{"compound": "PbGe2As2", "space_group": "R-3m, No. 166", "method": "optB86b-vdW", "calculated energy gap [eV]": 0.00}
{"compound": "MoN", "space_group": "P-6m2", "method": "r²SCAN", "heat of formation [eV/atom]": -0.49, "experiment": "MoN (phase not stated): formation enthalpy -17 kcal/mol"}
{"compound": "YPO4", "space_group": "P21/c", "method": "an optimally tuned hybrid (PBE-based, with a spin-orbit correction)", "calculated energy difference ΔE_g between the smallest direct and fundamental band gaps using the optimally tuned (OT) hybrid [eV]": 0.01}
{"compound": "Sr3LuBi3", "space_group": "P213, No. 198", "method": "r2SCAN+rVV10", "net spin moment [Bohr magnetons per atom]": 0.00}
{"compound": "Hg4Se3S(010) slab", "space_group": "Pmn21, No. 31", "method": "r2SCAN+rVV10", "remark": "perhaps lowered by a distortion", "surface energy σ [J/m2]": 0.27}
{"compound": "Ca9Hg11O20", "space_group": "P-1, No. 2", "method": "r2SCAN0", "calculated direct gap E_g^dir [eV]": 4.90, "crystallographic density D_x [g/cm³]": 5.54}
{"compound": "hcp elemental ruthenium", "space_group": "P63/mmc, No. 194", "method": "r²SCAN", "relative spread of the superconducting gap over the Fermi surface (r2SCAN, with any SOC correction) [%]": 44, "clean-limit λ_L (r2SCAN, SOC-corrected where applicable) [nm]": 27, "ξ_0 (clean limit, r2SCAN + any SOC correction) [nm]": 490, "electron–phonon coupling constant times mean square phonon energy (r2SCAN, including any spin–orbit correction) [meV²]": 288, "logarithmic average phonon frequency ω_log [meV]": 23.7}
{"compound": "GeSiTe3", "space_group": "R-3, No. 148", "method": "r2SCAN+rVV10", "G [GPa]": 11, "modulus of elasticity in tension [GPa]": 27}
{"compound": "BN", "space_group": "Imm2", "method": "r²SCAN", "calculated energy gap [eV]": 2.35, "experiment": "BN (h-BN, P63/mmc): band gap 6.1 eV"}
{"compound": "BiMgCdAlTe2", "space_group": "P3m1, No. 156", "system": "start: r²SCAN, carriers: holes", "method": "G0W0@r2SCAN, with spin-orbit coupling where it matters, at 300 K", "p-type DOS effective mass m_d* at the G₀W₀ level [m₀]": 0.32}
{"compound": "zinc blende indium monoantimonide", "method": "r2SCAN+rVV10", "cell volume per atom [Å3/atom]": 34.7, "experiment": "volume 34.12 Å³/atom (diffraction)"}
{"compound": "Ti3RuRh2SiP2", "space_group": "Amm2, No. 38", "system": "spin-orbit: if heavy", "method": "isotropic Eliashberg theory in r2SCAN", "superconducting critical temperature T_c from the isotropic Eliashberg equations [K]": 2.0}